| formula | space group | system | method | calculated band gap [eV] | observed |
|---|---|---|---|---|---|
| monoclinic ordered Rb1.5Na0.5AuP | Pm, #6 | - | r²SCANh | 1.45 | - |
| tetragonal Ti3Cu4 | I4/mmm, #139 | +1.5% uniaxial strain along [110] | r2SCAN meta-GGA | 0.00 | - |
| trigonal Zr6Ge2N | P-31m, #162 | - | HSE06 hybrid DFT | 0.00 | - |
| orthorhombic BaAu | Pnma, #62 | +1.5% uniaxial strain along [010], other dimensions held | r²SCAN-L | 0.00 | - |
| gamma-GaSe | R3m | +1% uniaxial strain along [11-20] | HSE06+D3 | 1.80 | unstrained GaSe (R3m): band gap = 2.0 eV |
| rhombohedral MnZn3Te4 | R3m, #160 | spins 120° spiral | HSE06 hybrid DFT | 2.40 | - |
| trigonal CoCu | P3m1, #156 | - | PBEsol+SOC | 0.00 | - |
| tetragonal Pb3AsClBr2 | P4/mmm, #123 | - | HSE06 hybrid DFT | 0.00 | - |
| monoclinic Cu2Pd5 | C2/m, #12 | on the lattice of Pt2Pd5 | optPBE-vdW | 0.00 | - |
| tetragonal ZrTiZnGa | I-4m2, #119 | -3.6% biaxial strain in the (001) plane | PBEsol+DMFT | 0.00 | - |
| rhombohedral LiAlSnPbO6 | R3, #146 | - | HSE06 hybrid DFT | 2.80 | - |
| SnSb2Te4 | R-3m | +1.5% uniaxial strain along [1-100], other dimensions held | r²SCAN+rVV10 | 0.36 | - |
| tetragonal MnMo7 | P4/mmm, #123 | - | DFT (PBEsol) | 0.00 | - |
| monoclinic ordered Ac2Si0.5Ge0.5I2 | P2/m, #10 | +2.4% biaxial strain in the (001) plane | B1WC | 1.11 | - |
| tetragonal MgHfPtZn | P42/mmc, #131 | +3.6% biaxial strain in the (001) plane, other dimensions held | HSE06 hybrid DFT | 0.00 | - |
| La8Pd2Ag | C2/m | - | r2SCAN meta-GGA | 0.00 | - |
| CuPS3 | P42/mnm | at 3 GPa | N12-SX | 2.29 | CuPS3 (P42/mnm) at ambient pressure: band gap = 2.2 eV (298 K, UV-vis diffuse reflectance) |
| orthorhombic CdHg2Zn3Se6 | Pmm2, #25 | - | HSE06 hybrid DFT | 1.16 | - |
| hexagonal La6CoSn2 | P-62m, #189 | +0.75% biaxial strain in the (0001) plane | r²SCAN+rVV10 | 0.00 | - |
| tetragonal Ti2RuNi2Si5 | P4mm, #99 | - | HSE06 hybrid DFT | 0.00 | - |
| monoclinic ordered PbS0.4Se0.4Te0.2 | C2/m, #12 | - | GLLB-SC | 0.99 | - |
| tetragonal KCuC2 | P4/mmm, #123 | - | r²SCAN+D3(BJ) | 1.83 | - |
| AlB2-type HfB2 | P6/mmm | +3% uniaxial strain along [1-100], other dimensions held | HSE06 hybrid DFT | 0.00 | unstrained HfB2 (P6/mmm): band gap = 0 eV (a metal, no gap) |
| tetragonal Au5AgP | P4/mmm, #123 | - | WC | 0.00 | - |